DFT results

When In3Au4Sb in Pmmm is calculated with DFT-r2SCAN, the density of states within about 0.4 eV of the Fermi energy is 0.400 states/eV per atom. We ran PET-MAD-S 1.6 (machine-learned potential) on B2 LaCd and found that its ΔEf is -0.37 eV/atom. We ran DFT-r2SCAN on Mn4Hg3S3Te4 in R3m and found that its ΔEf is -0.48 eV/atom. We ran HSE06+D3(BJ) on β-oxygen and found that its theoretical band gap is 4.06 eV. When a sheet of Nb2PdSe6 is calculated with DFT (LDA), the density of states within about 0.2 eV of the Fermi energy is 0.218 states/eV per atom. When URh2Si2 in P4/nmm is calculated with DFT-PBEsol, the V/N is 15.9 Å³/atom. When URh2Si2 (I4/mmm) is measured, the volume is 16.10 Å³/atom (diffraction). We ran PET-MAD-S 1.6 (machine-learned potential) on SrCuO2 in Cmcm (at 10 GPa) and found that its V/N is 13.0 Å³/atom. When SnNi5 in Cmmm is calculated with RPA@r²SCAN (remark: doubtful: it includes the strain energy of another functional's geometry), the ΔEf is -0.08 eV/atom. We ran DFT-PBEsol on Lu4AlSiNO8 in P21/c and found that its bulk modulus K is 150 GPa. We ran B3LYP on RuLaBa2O6 in R-3 and found that its theoretical band gap is 2.39 eV. When Pb2GeBr6 in R-3m is calculated with rVV10, the G_Hill is 8.38 GPa, the Hill-averaged Young's modulus is 21.93 GPa, the C11 is 35.01 GPa, the C12 is 13.24 GPa and the C13 is 13.61 GPa. We ran rSCAN on Ne in Im-3m and found that its CBM effective mass is 0.77 mₑ. In the lab, Ne (solid, Fm-3m) shows an electron mass of 0.5 m_e (from Wannier series of methyl iodide impurity, impurity absorption spectra). When K2TeF2Cl4 in I4/mmm is calculated with DFT-PBEsol, the V/N is 25.3 Å³/atom. We ran SevenNet-l3i5 (machine-learned potential) on VFeCoGa in F-43m (-1.6% uniaxial strain along [001]) and found that its strain energy is 0.446 meV atom⁻¹ and its applied uniaxial stress (σ > 0 for tension) is -0.781 GPa. When Co2Pt3Ni2 in R3m is calculated with DFT-r2SCAN, the density of states within about 0.2 eV of the Fermi energy is 1.003 states/eV per atom, the spin polarization near EF is -67.15 % and the largest atomic spin magnetic moment is 2.115 μ_B. When MoTaSi in P-62m is calculated with DFT (LDA), the density of states within about 0.2 eV of the Fermi energy is 0.368 states/eV per atom. We ran HISS on Ni6CoW in Fmmm and found that its density of states within about 0.2 eV of the Fermi energy is 0.304 states/eV per atom, its spin polarization near EF is 22.95 % and its largest atomic spin magnetic moment is 2.364 μ_B. We ran MS2 on BaPb5O6 in C2/m (remark: doubtful: it includes the strain energy of another functional's geometry) and found that its ΔEf is -1.33 eV/atom. When NbCs3O2S2 in Imm2 (in the Cs3VO2S2 lattice) is calculated with DFT-r2SCAN (remark: doubtful), the CBM effective mass is 0.68 mₑ. We ran CAM-B3LYP on Cd5SeTe4 in I-4m2 and found that its theoretical direct gap Eg,dir is 3.694 eV, its G_Hill is 17.55 GPa, its Hill-averaged Young's modulus is 46.44 GPa, its C11 is 71.73 GPa, its C12 is 23.18 GPa and its C13 is 36.42 GPa. When Cd5SeTe4 (alloy, F-43m) is measured, the band gap is 1.43 eV (photoluminescence). When Zn2CuRu in P4/mmm is calculated with MACE-MPA-0 (machine-learned potential), the relative energy E_rel (reference: Fm-3m ordering) is -7.965 meV atom⁻¹. When ZnAg2Hf2F14 in C2/m (under 5 GPa) is calculated with DFT-r2SCAN, the V/N is 12.8 Å³/atom. When In3Ti2 in Fdd2 is calculated with DFT (LDA), the density of states within about 0.2 eV of the Fermi energy is 0.677 states/eV per atom. When Pd3Te8 in R-3 (ε_[0001] = +2.4%, uniaxial) is calculated with DFT-HSE06, the theoretical band gap is 0.00 eV. We ran MACE-MPA-0 (machine-learned potential) on AgRb5O2Te in P4/mmm and found that its V/N is 34.8 Å³/atom. We ran DFT-PBEsol on Sn2GeSiN4 in I-42m and found that its V/N is 13.4 Å³/atom. We ran r²SCAN+rVV10 on C14H4S12 in P-1 and found that its V/N is 15.0 Å³/atom. Experimentally, it has a volume of 15.67 Å³/atom (292 K, diffraction). When ZrSn3S7Te in P3m1 (-0.8% uniaxial strain along [1-100]) is calculated with DFT (LDA), the theoretical band gap is 0.00 eV. We ran DFT-PBEsol on Ti3WHfC5 in R3m and found that its V/N is 10.4 Å³/atom. We ran vdW-DF2 on Cu2Y2Mg in P4/mbm and found that its density of states within about 0.2 eV of the Fermi energy is 1.038 states/eV per atom. When C8H8N2Se2 in C2/c (under 3 GPa) is calculated with rVV10, the V/N is 9.9 Å³/atom. When WP in P63/mmc is calculated with DFT (LDA) (remark: doubtful: it includes the strain energy of another functional's geometry), the total energy with respect to the Pnma structure is 729.0 meV atom⁻¹.